r2SCAN+U predicts that zircon-type CeSiO$_4$ has an enthalpy of formation of -3.43 eV atom⁻¹. Measurements on it find a formation enthalpy of -1972 kJ/mol (powder, 298 K, oxide melt solution calorimetry).

r2SCAN+U predicts that Cs$_6$Co$_4$O$_{11}$ (C2/m) has a net magnetic moment μ of 0.00 μ_B/atom.

LDA predicts that half-Heusler ThNiSn (compare: elements) has a V$_{LDA}$ of 22.34 Å³ per atom and an E$_{form}$ calculated within the LDA of -0.699 eV atom⁻¹. Measurements on it find a volume of 23.35 Å³/atom (diffraction).

r2SCAN gives Ba$_3$CuPdO$_5$ (Imma) a volumetric mass density of 6.18 g cm⁻³, an E$_{hull}$ (compound itself excluded from the hull) of 67 meV/atom and an atomization energy per atom of 4.83 eV atom⁻¹.

r2SCAN predicts that CsCrCl3 (I4/mmm) has a mean atomic volume of 79.8 Å³ per atom. Measurements on CsCrCl3 (P63mc) find a volume of 28.38 Å³/atom (diffraction).

r2SCAN predicts that ThOs3B2 (P6/mmm) has a mean atomic volume of 13.8 Å³ per atom.

r2SCAN predicts that Fe$_2$RhPt (I4/mmm) has a net magnetic moment μ of 0.00 μ_B/atom.

r2SCAN predicts that ZrVGe (P4/nmm) has a shear elastic modulus of 85 GPa and a modulus of elasticity of 216 GPa.

HSE06 gives InSn$_2$Br$_5$ (I4/mcm) a calculated bandgap of 2.80 eV.

r2SCAN predicts that Sr$_7$Co$_2$O$_{11}$ (I4/mmm) (remark: the magnetic order is undecided) has a net magnetic moment μ of 0.24 μ_B/atom.

r2SCAN gives KRa$_2$NpO$_6$ (I4/m) a net magnetic moment μ of 0.00 μ_B/atom.

r2SCAN+U predicts that Ac$_3$Fe$_2$Mo$_2$O$_{13}$ (I4/mmm) has a mean atomic volume of 12.9 Å³ per atom.

r2SCAN predicts that Tm$_2$Ir$_5$B$_4$ (Fmmm) (remark: 4f moments left out) has a net magnetic moment μ of 0.00 μ_B/atom.

r2SCAN+rVV10 gives Cs$_5$At$_4$Cl (P4/m) (spin-restricted) a volumetric mass density of 5.47 g cm⁻³.

r2SCANh predicts that perovskite RbMnF$_3$ has an enthalpy of formation of -3.09 eV atom⁻¹.

PBE gives UFeSi (Pnma) an enthalpy of formation of -0.46 eV atom⁻¹.